First-principles data

compound  symmetry  system  theory  remark  result  measured
orthorhombic La4Pt4Bi3Sb  #44  -  MACE-MPA-0 (machine-learned potential)  -  frequency of the lowest Γ-point optical mode (negative values denote imaginary frequencies) -41.46 cm^-1  -
rhombohedral In5P2As3  #160  -  r2SCAN+rVV10  -  conduction-band effective mass 0.03 m0  -
WTi2S5Te  P3m1  on the lattice of WMo2S5Te  rVV10  -  magnetic moment per atom 0.06 Bohr magnetons per atom  -
trigonal InAuNiSn  #156  +1.5% isotropic strain within the (11-20) plane  HSEsol+SOC  -  DOS within ~0.2 eV of E_F 0.388 states/eV per atom; mean Fermi velocity ⟨v_F⟩ 9.687 10⁵ m/s; mean in-plane stress (negative in compression) 1.925 GPa  -
monoclinic Hg3As2I2  #12  at 2 GPa  DFT-LDA  -  cell volume per atom 27.4 Å^3/atom  -
C11b Ti2Pd  -  -  PET-OMat-S (machine-learned potential)  -  cell volume per atom 16.2 Å^3/atom  volume = 16.00 Å³/atom (diffraction)
monoclinic Mn2AuC  #12  -  HSE06 hybrid DFT  -  calculated band gap E_g 0.00 eV  -
gamma-indium(II) selenide  #160  -3% biaxial strain parallel to (0001), zero out-of-plane strain  DFT-LDA  -  calculated band gap E_g 0.62 eV  unstrained InSe (rhombohedral, R3m): band gap = 1.32 eV (indirect)
trigonal TlMgYCl6  #149  -  vdW-DF2  -  frequency of the lowest Γ-point optical mode (negative values denote imaginary frequencies) 33.09 cm^-1  -
monoclinic Lu4Te3SeS3  #5  -  DFT (PBEsol)  without LO-TO splitting  highest phonon wavenumber at q = 0 (without LO–TO splitting) 324 cm^-1  -
monoclinic RbKTl2Ag4Te4  #12  -  r2SCAN meta-GGA  -  directionally averaged hole effective mass (harmonic mean) 0.437 m0; G_VRH 14.25 GPa; modulus of elasticity (Hill average) 36.60 GPa; ν (Hill average) 0.284; v_L (polycrystal) 2.712 km s⁻¹  -
tetragonal Pb2VO4  #139  using the Ba2VO4 cell parameters  r2SCAN meta-GGA  -  frequency of the lowest Γ-point optical mode (negative values denote imaginary frequencies) -163.9 cm^-1  -
rock-salt gallium(III) nitride  #225  -  PET-MAD-S 1.6 (machine-learned potential)  -  cell volume per atom 9.4 Å^3/atom  GaN (P63mc): volume = 11.52 Å³/atom (diffraction)
orthorhombic TaTi2Mo9  #71  -  BEEF-vdW  -  calculated band gap E_g 0.00 eV  -
rhombohedral In3GaAlN5  #160  -  r2SCAN meta-GGA  -  crystallographic density D_x 6.210 g/cm3; average nearest-neighbour interatomic distance 2.007 Å; lattice parameter a 3.369 Å; lattice parameter c 41.72 Å; average distance from the N site to its 4 nearest neighbors 2.074 Å  -
tetragonal NbRuCu2  #123  -  PET-MAD-S 1.6 (machine-learned potential)  -  C44 98.29 GPa; ν (Hill average) 0.339; v_L (polycrystal) 5.221 km s⁻¹; v_t (polycrystal) 2.575 km s⁻¹; Θ_D (elastic) 360.1 K  -